{"compound": "indium gallium phosphide InGa5P6", "space_group": "Cm", "system": "+1.5% (001) biaxial strain", "method": "DFT-PBE", "strain energy [meV/atom]": 3.860, "mean in-plane normal stress in the tension-positive convention [GPa]": 1.863}
{"compound": "LiAg2Cd", "space_group": "Fm-3m", "method": "MACE-MPA-0 (machine-learned potential)", "minimum optical phonon frequency ω_min at the Γ point (imaginary modes negative) [1/cm]": 82.30}
{"compound": "hexagonal Ag2O", "system": "uniaxially strained by -1% along [11-20]", "method": "DFT-PBE", "strain averaged over the two transverse directions [%]": 0.364}
{"compound": "Ag6InSn intermetallic", "space_group": "Pmm2", "method": "DFT-PBE", "remark": "doubtful", "unit-cell parameter c [angstrom]": 5.379}
{"compound": "niobium tungsten selenide NbWSe4", "space_group": "P-6m2", "method": "optB88-vdW", "volume per atom [Å3/atom]": 22.3}
{"compound": "anatase-type ZrO2", "method": "rigid-ion Morse (force field)", "volume per atom [Å3/atom]": 14.2, "experiment": "ZrO2 (P21/c): volume = 11.74 Å³/atom (diffraction)"}
{"compound": "β-CuAlO2", "system": "+3% (010) biaxial strain", "method": "WC", "effective mass of electrons [m_e]": 0.64}
{"compound": "Na5NiSO2", "space_group": "P4/mmm", "system": "+1% (100) biaxial strain", "method": "DFT-PBEsol", "volume per atom [Å3/atom]": 18.7, "experiment": "unstrained Na5NiSO2 (P4/mmm): volume = 18.99 Å³/atom (diffraction)"}
{"compound": "NbWMo2 intermetallic", "space_group": "Pm", "system": "+2% (001) biaxial strain", "method": "DFT-PBEsol", "volume per atom [Å3/atom]": 16.2}
{"compound": "cadmium zinc oxide CdZn2O3", "space_group": "P3m1", "system": "-2% (0001) biaxial strain", "method": "DFT-PBE", "volume per atom [Å3/atom]": 13.4}
{"compound": "rhombohedral AlLaO3", "space_group": "R-3c", "method": "SCAN", "remark": "doubtful", "directionally averaged hole effective mass (harmonic mean) [m_e]": 1.652}
{"compound": "niobium molybdenum oxide NbMoO5", "space_group": "Amm2", "method": "DFT-PBE", "density of electronic states g(E) within roughly 0.2 eV on either side of the Fermi level [states/eV per atom]": 0.261, "electron spin polarization in an energy window around EF [%]": 19.28, "highest spin moment of any atom [μ_B]": 0.297}
{"compound": "TiWO5", "space_group": "Pmn21", "system": "+1.6% biaxial strain in the (001) plane", "method": "r²SCAN+D3(BJ)", "calculated energy gap [eV]": 1.76}
{"compound": "CrGa2O4", "space_group": "Fd-3m", "method": "DFT-PBE", "remark": "not the ground state; doubtful", "density of electronic states g(E) within roughly 0.4 eV on either side of the Fermi level [states/eV per atom]": 0.491}
{"compound": "NaCuH2O2", "space_group": "C2", "method": "hybrid DFT (HSE06)", "calculated energy gap [eV]": 3.64}
{"compound": "Hg2TeS", "space_group": "Fmmm", "system": "at 4 GPa", "method": "PET-OMAD-S (machine-learned potential)", "volume per atom [Å3/atom]": 22.6}